SevenNet-0+D3(BJ) (machine-learned potential) run on SiC (space group R3m), (11-20) surface, 6.2 Å film finished: surface energy = 2.3 J/m² [lab value: SiC (phase not stated): mean surface energy 2.8 J/m² (ceramic)]
PBE run on Al5GaSe6, two-dimensional structure (remark: doubtful) finished: electron affinity = 3.7 eV
optB88-vdW run on ScInSi2O7 (space group C2), nitrogen substitutional on oxygen (site 3 of 4), 1 in 21 finished: net spin moment of the cell = 1 μB, largest spin moment on one atom = 0.507 μB
LDA run on rhombohedral NaNbO3 (space group R3c) finished: lattice constant a = 5.422 Å, lattice constant c = 13.58 Å, density = 4.724 g/cm³, mean distance to the nearest neighbour = 1.984 Å, shortest distance between two atoms = 1.895 Å [lab value: a = 5.481, c = 13.685 Å (12 K, neutron powder diffraction); NaNbO3 (orthorhombic, Pbcm): density 4.55 g/cm³]
r2SCAN run on rocksalt ScS(001) (space group Fm-3m), 10.3 Å film finished: work function = 2.7 eV
PET-MAD-S 1.6+D3(BJ) (machine-learned potential) run on Sb2Se2Te (space group R3m) finished: energy of formation = -0.2 eV per atom
PBEsol run on AgY (space group Pm-3m), (110) surface, 12.7 Å film finished: surface energy = 1.1 J/m²
HSE03 run on SiGe(010) (space group Imm2), 17.8 Å film, hydrogen-capped finished: calculated smallest direct gap = 1.363 eV
PBEsol run on Co2PtNi (space group Pmmm), Zn substituting for Pt, 25% Zn finished: lattice constant a = 2.534 Å, lattice constant b = 3.602 Å, lattice constant c = 5.070 Å, mean distance from the doped site to its 12 nearest neighbours = 2.565 Å, change in volume per atom = -1.515 %
PET-OMAD-S (machine-learned potential) run on Hf2Al3 (space group Fdd2) finished: volume = 18 Å³ per atom
PBE run on AgSe (space group F-43m), (110) surface, 10.5 Å film finished: mean distance to the nearest neighbour = 2.542 Å, distance between the film's outermost nuclei = 8.848 Å, shortest distance between two atoms = 2.521 Å
PBEsol run on Hf4N3 (space group I4/mmm) finished: density of states within about 0.2 eV of the Fermi level = 0.438 states/eV per atom
PBEsol run on In2GeSiO7 (space group Cm), neutral oxygen vacancy (site 2 of 5), 33-atom cell finished: largest shift of a host atom = 0.719 Å
HSE06 run on Ga4AlPAs4(100) (space group I-4m2), 4.0 Å film finished: calculated smallest direct gap = 2.348 eV
PBEsol run on Cd2SSe (space group P3m1), aluminum substitutional on cadmium (site 3 of 6), 1 in 18 finished: substitution energy = 0.0 eV
HSE06 run on CdI2-type HfSe2, two-dimensional structure, 2 layers finished: ionization potential = 5.9 eV